First-principles data

DFT-r2SCAN run on pyrite-type PdSe2 (100), 12.4 Å thick finished: work function = 5.06 eV [measured: PdSe2 (puckered pentagonal layered, Pbca): work function = 4.88 eV (film, 20 layers, Kelvin probe force microscopy)]
DFT-PBEsol run on HfTiSi4 [P21/m], neutral Hf-on-Ti antisite, 24-atom cell finished: mean outward shift of the defect site's first shell of neighbours = 0.042 Å, largest shift of a host atom = 0.063 Å
PET-OMat-S (machine-learned potential) run on NiZnSn2 (10-10) [P-3m1], 7.2 Å thick finished: surface energy = 0.72 J/m2
DFT-PBE run on Zr2AlN [P63/mmc], O substituting for N, 1 of 8 replaced finished: density of states within about 0.4 eV of the Fermi level = 0.396 states/eV per atom
DFT-PBEsol run on WSiO4 [I41md] finished: formation energy = -2.18 eV/atom
DFT-HSE06 run on half-Heusler YNiBi (110), 9.0 Å thick finished: electron affinity = 3.20 eV
DFT-r2SCAN run on ordered ZnS0.4Te0.6 [Cm], neutral H interstitial, 30-atom supercell finished: calculated widest gap near the Fermi level = 1.008 eV, calculated gap between filled and empty levels = 0.000 eV
DFT-PBE run on gray antimony (Sb), (0001) slab, 3.7 Å thick finished: surface energy = 0.14 J/m2
rSCAN run on Ta2O5 [Pmmn], N substituting for O (site 3 of 3), 5% N (remark: doubtful) finished: net spin moment of the cell = 1 μB, largest spin moment on one atom = 0.532 μB
DFT-r2SCAN run on kawazulite (Bi2Te2Se), two-dimensional (2D) nanosheet, 3-layer-thick film finished: ionization potential = 5.29 eV
LDA (VWN) run on Ce2TeI2 [R-3m] finished: calculated band gap = 0.00 eV
DFT-r2SCAN run on simple cubic Ge [Pm-3m] finished: lattice constant a = 2.678 Å
PBE+D3(BJ) run on beta-InSe [P63/mmc], neutral Se vacancy, 32-atom simulation cell, +1.5% equibiaxial strain parallel to (0001) finished: mean outward shift of the defect site's first shell of neighbours = -0.257 Å, largest shift of a host atom = 0.259 Å
DFT-PBE run on Ge4SSeTe2 [Cm] (remark: doubtful: it includes the strain energy of another functional's geometry) finished: formation energy = -0.12 eV/atom
DFT-PBE run on La2MnGa6, (111) film, about 10 Å thick (on the ordered crystal's own axes), with Al for the outermost Ga finished: work function = 3.96 eV
DFT-r2SCAN run on Cu2FeGeS4 [I-42m], Ga substituting for Ge, 1 in 4 (remark: doubtful: it includes the strain energy of another functional's geometry) finished: substitution energy = -0.94 eV